DFT results

Calculations on BaPbTi2S6 (space group P4/mmm, No. 123) (1/1 superlattice) with r²SCAN yield an E_f of -1.44 eV atom⁻¹.
Calculations on TlInSb4 (space group P6/mmm, No. 191) (2/2 superlattice) with TPSS yield an average DOS within approximately ±0.4 eV of the Fermi level of 0.517 states/eV per atom.
Calculations on Fe3Ru (space group P6_3/mmc, No. 194) with LDA yield an average DOS within approximately ±0.4 eV of the Fermi level of 1.160 states/eV per atom.
With WC, we obtain for NbPt2 (space group Immm) a computed VBM–CBM gap of 0.00 eV.
With r²SCAN, we obtain for MnCoRu4Sb2 (space group P4/mmm, No. 123) (2/2 superlattice) (remark: not the ground state; doubtful: it includes the strain energy of another functional's geometry) an E_f of 0.02 eV atom⁻¹.
With r²SCAN, we obtain for LaAu4Ag (space group F-43m, No. 216) an a of 7.893 Å, a volumetric mass density of 13.97 g/cm3, a ⟨dNN⟩ of 2.939 Å and an average bond length from Ag to its 16 closest atoms of 3.307 Å.
Calculations on wurtzite ZnO (space group P63mc) with LDA yield a C44 of 35.52 GPa, an isotropic Poisson ratio (VRH) of 0.383, a polycrystalline longitudinal sound velocity of 6.007 km/s, a speed of sound (shear waves, polycrystal) of 2.620 km/s and a θD from elastic constants of 390.1 K. Experiment gives ZnO (P63mc) a C44 of 42.47 GPa (hexagonal, single crystal, 298 K), a Poisson's ratio of 0.358 (hexagonal, polycrystal, 293 K), a longitudinal speed of sound of 6400 m/s, or 6.4 km/s (hexagonal, point group 6mm, single crystal, extensional mode), a transverse speed of sound of 2945 m/s (single crystal, thickness shear mode) and a Debye temperature of 440 K (calorimetric, adiabatic calorimetry below 20 K).
Calculations on Ca2Ga4SnGe (space group Cmmm, No. 65) with HSEsol yield a computed VBM–CBM gap of 0.00 eV.